{"formula": "TaMo2W3Al2", "sg": "C2", "case": "(001) biaxial strain, ε = -1.5%", "xc": "GGA-PBEsol", "volume [Å³/atom]": 15.1}
{"formula": "Ag2SnSbSe4", "sg": "P2/m", "case": "(001) biaxial strain, ε = -1.2%", "xc": "GGA-PBEsol", "volume [Å³/atom]": 22.3}
{"formula": "Sc8Ge4TeSe3", "sg": "R-3m", "xc": "GGA-PBEsol", "volume [Å³/atom]": 20.7}
{"formula": "CsRbO2", "sg": "C2/c", "xc": "DFT-LDA", "volume [Å³/atom]": 21.8}
{"formula": "ScPt5Sn2", "sg": "I4/mmm", "xc": "r²SCAN", "volume [Å³/atom]": 17.1}
{"formula": "Bi3PTe6", "sg": "R3m", "xc": "GFN1-xTB (tight binding)", "volume [Å³/atom]": 27.8}
{"formula": "HfZrSe2Te2", "sg": "P-3m1", "case": "(0001) biaxial strain, ε = +0.5%", "xc": "rev-vdW-DF2", "volume [Å³/atom]": 27.8}
{"formula": "CaTa2O6", "sg": "P4/mmm", "xc": "HSE", "volume [Å³/atom]": 13.4, "measured": "CaTa2O6 (Pnma): volume = 12.41 Å³/atom (diffraction)"}
{"formula": "HfNbO4", "sg": "Pc", "xc": "GGA-PBEsol", "volume [Å³/atom]": 10.6}
{"formula": "In2Ge5", "sg": "R-3m", "xc": "PET-OMat-S (machine-learned potential)", "volume [Å³/atom]": 22.4}
{"formula": "beta-tungsten oxide (W10O29)", "xc": "GGA-PBEsol", "volume [Å³/atom]": 13.8, "measured": "volume = 13.67 Å³/atom (diffraction)"}
{"formula": "Nb5W4", "sg": "I4/mmm", "case": "(001) biaxial strain, ε = -0.5%", "xc": "MACE-MPA-0 (machine-learned potential)", "volume [Å³/atom]": 17.1}